Computed values

Hf2MnCo intermetallic (space group #123), (1 1 0) surface, 4.4 Å thick film / DFT-LDA (remark: doubtful) / work function φ: 3.74 eV
indium gallium aluminum arsenide In2Ga2AlAs5 (space group #160) / SevenNet-0 (machine-learned potential) / GH: 21.30 GPa / aggregate Young's modulus Y (VRH): 56.09 GPa / elastic constant C11: 82.85 GPa / elastic constant C12: 37.56 GPa / elastic constant C13: 32.49 GPa / elastic constant C33: 87.91 GPa
Bi2 S1 Sb2 Te5 (space group #1) / DFT (PBEsol) / calculated energy gap between occupied and unoccupied states: 0.113 eV
α-GeSe, sheet, thickness of 4 layers / HSE06@PBE / EA: 3.50 eV; vs experiment: GeSe (Pnma): electron affinity = 4.27 eV (ionisation energy less the band gap)